First-principles data

monoclinic MgPbHgSnTe4 (P2/m); PBEsol; cell volume per atom: 29 Å³/atom
trigonal RbZnSbI6 (P312); MACE-MPA-0 (machine-learned potential); elastic stiffness constant C44: 2.38 GPa; Poisson's ratio νH in the Hill approximation: 0.347; polycrystalline longitudinal elastic wave velocity vl: 1.769 km/s; isotropic aggregate VS: 0.856 km/s; Debye temperature (elastic): 79.02 K
hexagonal Mg2SrBr6 (P-62m); PET-MAD-S 1.6 (machine-learned potential); lowest zone-center optical phonon frequency (negative if imaginary): -181.3 cm⁻¹
YMoC2 (P63/mmc); r2SCAN; cell volume per atom: 13 Å³/atom
hexagonal Ti2Se (P63/mmc); TM; electronic density of states near the Fermi level (within about 0.2 eV): 0.589 states/eV per atom
trigonal GaB2Sb3 (P3m1); PBEsol; lowest zone-center optical phonon frequency (negative if imaginary): 48.57 cm⁻¹; direction-averaged lattice contribution to the thermal conductivity at 300 K: 28.88 W/(m·K); lattice thermal conductivity κ⊥ (normal to c) at 300 K: 34.74 W/(m·K); c-axis lattice thermal conductivity at 300 K: 17.15 W/(m·K); directionally averaged lattice thermal conductivity at 300 K without isotope scattering: 30.13 W/(m·K)
N2S3O (Cc), at 8 GPa; rVV10 (remark: without LO-TO splitting); ω_max(Γ): 999 cm⁻¹
tetragonal LuZrTi4Co6 (I4/mmm); LDA; electronic density of states near the Fermi level (within about 0.4 eV): 1.198 states/eV per atom; largest atomic spin magnetic moment: 0.000 Bohr magnetons
trigonal ZrSnS2Te2 (P3m1), +1.5% [11-20] uniaxial strain, lateral dimensions fixed; LDA; theoretical E_gap: 0.0 eV
rhombohedral In2Sb2S3Se3 (R3m); rVV10; electron effective mass: 0.28 m0
cubic ZnO (F-43m), uniaxial strain ε = -2.4% along [110]; CHGNet 0.3.0 (machine-learned potential) (remark: without LO-TO splitting); ω_max(Γ): 353 cm⁻¹; vs observed: ZnO (P63mc): highest zone-centre phonon = 552 cm⁻¹ (the silent B1 mode, at 10 K, by inelastic neutron scattering, on a single crystal)
triclinic Ag2B2Se3S (P1); evGW0@PBEsol; theoretical E_gap: 2.3 eV
monoclinic Mg2ZrO4 (C2/m); HSE06+BSE; exciton binding energy (lowest direct state): 0.878 eV; n_BSE(589 nm): 1.945
orthorhombic ordered Ga0.6Al0.4P (Imm2), lattice parameters set to Ga3Al2As5 values; DD-RSH-CAM; theoretical smallest direct gap: 2.275 eV
W4GeSi7 (Pmm2); HISS; electronic density of states near the Fermi level (within about 0.4 eV): 0.064 states/eV per atom
hexagonal TiSSe (P63mc), lattice parameters set to SnSSe values; HSE06+D3(BJ); theoretical smallest direct gap: 0.899 eV